At the PET-OMat-S (machine-learned potential) level, monoclinic Ca2HN2 (space group C2/c) (remark: without LO-TO splitting) shows a top optical phonon of 1260 cm⁻¹.

According to HSE06, hcp Al (space group P63/mmc) (remark: without LO-TO splitting) has a top optical phonon of 308 cm⁻¹.

At the PBEsol level, tetragonal Mo2Ru4Si5Ta (space group I4/mmm) (remark: without LO-TO splitting) shows a top optical phonon of 369 cm⁻¹.

According to PET-OMat-S (machine-learned potential), L12 Ni3Pt (space group Pm-3m) (remark: without LO-TO splitting) has a top optical phonon of 255 cm⁻¹.

According to PBEsol, tetragonal Au4Mn (space group I4/m) (in the TiAu4 lattice) (remark: without LO-TO splitting) has a top optical phonon of 167 cm⁻¹.

According to PET-MAD-S 1.6 (machine-learned potential), orthorhombic F4GaLi (space group Cmmm) (remark: without LO-TO splitting) has a top optical phonon of 572 cm⁻¹.

At the WC level, rhombohedral CCsNO (space group R3m) (remark: without LO-TO splitting) shows a top optical phonon of 2165 cm⁻¹.

At the PET-OMAD-S (machine-learned potential) level, ullmannite-type IrSbSe (space group P213) (remark: without LO-TO splitting) shows a top optical phonon of 233 cm⁻¹.

According to PBEsol, tetragonal Mg5O6Zn (space group P4/mmm) (remark: without LO-TO splitting) has a top optical phonon of 648 cm⁻¹.

According to PBEsol, monoclinic F6HgPdTl2 (space group C2/m) (remark: without LO-TO splitting) has a top optical phonon of 501 cm⁻¹.

According to PET-OMat-S (machine-learned potential), monoclinic C4TaV2W (space group P2/m) (remark: without LO-TO splitting) has a top optical phonon of 703 cm⁻¹.

According to r2SCAN, Y2Co2CSi2 (space group C2/m) (at 1.5 GPa) (remark: without LO-TO splitting) has a top optical phonon of 879 cm⁻¹.

When TeZn (F-43m) is measured, the highest zone-centre phonon is 176.8 cm⁻¹ (inelastic neutron scattering at room temperature). At the r2SCAN level, hexagonal TeZn (space group P6422) (remark: without LO-TO splitting) shows a top optical phonon of 190 cm⁻¹.

At the SevenNet-l3i5 (machine-learned potential) level, orthorhombic Se2Ti (space group Pnma) (remark: doubtful: it relaxed to a cell whose proportions differ from the given one's by over 8%; without LO-TO splitting) shows a top optical phonon of 251 cm⁻¹.

At the HSE06 level, tetragonal As4BeGeMgSi (space group I-4) (remark: without LO-TO splitting) shows a top optical phonon of 484 cm⁻¹.

According to PBEsol, cubic GeN8Si5 (space group F-43m) (remark: without LO-TO splitting) has a top optical phonon of 960 cm⁻¹.

According to r2SCAN, monoclinic HfMgN4Sc2 (space group P2/m) (+3% uniaxial strain parallel to [100]) (remark: without LO-TO splitting) has a top optical phonon of 673 cm⁻¹.

At the PET-OMat-S (machine-learned potential) level, rhombohedral CGe3 (space group R3m) (remark: without LO-TO splitting) shows a top optical phonon of 594 cm⁻¹.

In experiments on MgO3Ti (R-3), the highest zone-centre phonon is 714 cm⁻¹ (powder, 293 K, Raman spectroscopy). At the PBEsol level, LiNbO3-type MgO3Ti (remark: without LO-TO splitting) shows a top optical phonon of 782 cm⁻¹.

As measured, Co2GaMn (Fm-3m) has a highest zone-centre phonon of 260 cm⁻¹ (film, room-temperature infrared reflectance and transmittance). According to PBEsol, Heusler Co2GaMn (+1.6% uniaxial strain parallel to [110]) (remark: without LO-TO splitting) has a top optical phonon of 274 cm⁻¹.

At the PBEsol level, hexagonal AlGa7 (space group P-6m2) (remark: without LO-TO splitting) shows a top optical phonon of 190 cm⁻¹.

According to PET-MAD-S 1.6 (machine-learned potential), tetragonal AgAsLi2S4 (space group I-42m) (remark: without LO-TO splitting) has a top optical phonon of 400 cm⁻¹.

According to HSE06, rhombohedral CdSe (space group R3m) (-3% uniaxial deformation along [1-100], cell otherwise fixed) (remark: without LO-TO splitting) has a top optical phonon of 206 cm⁻¹.

According to PBEsol, orthorhombic BGa3P6Sb2 (space group Pmm2) (remark: without LO-TO splitting) has a top optical phonon of 622 cm⁻¹.